We ran optB88-vdW on PrPt in Pnma and found that its mean atomic volume is 25 Å³/atom.
We ran r²SCAN on 2H-molybdenum diselenide and found that its G_iso is 25.3 GPa, its isotropic Young's modulus is 61.2 GPa, its ν_iso is 0.212, its elastic tensor component C11 is 172 GPa, its elastic tensor component C12 is 42.8 GPa and its elastic tensor component C13 is 5.2 GPa. Experiment gives MoSe2 (P63/mmc) a C11 of 191 GPa (single crystal, micro-Brillouin light scattering) and a C12 of 49 GPa (single crystal, micro-Brillouin light scattering).
We ran GGA-PBEsol on manganese(II) titanate-I (remark: the highest polar mode's) and found that its TO(Γ) frequency is 629 cm-1.
We ran OFR2 on defect chalcopyrite zinc thiogallate in I-4 and found that its formation energy per atom is -0.8 eV per atom.